formula & symmetry & case & functional & average volume per atom [Å³/atom] & observed \\
\hline
Sc2O3 & R-3c & at 10 GPa & SevenNet-0 (machine-learned potential) & 11.3 & Sc2O3 (Ia-3) at ambient pressure: volume 11.80 Å³/atom (diffraction) \\
Pb$_6$SeTe$_5$ & P$\bar{3}$m1 & under uniaxial strain of +1% in the [11$\bar{2}$0] direction & DFT (PBEsol) & 32.7 & - \\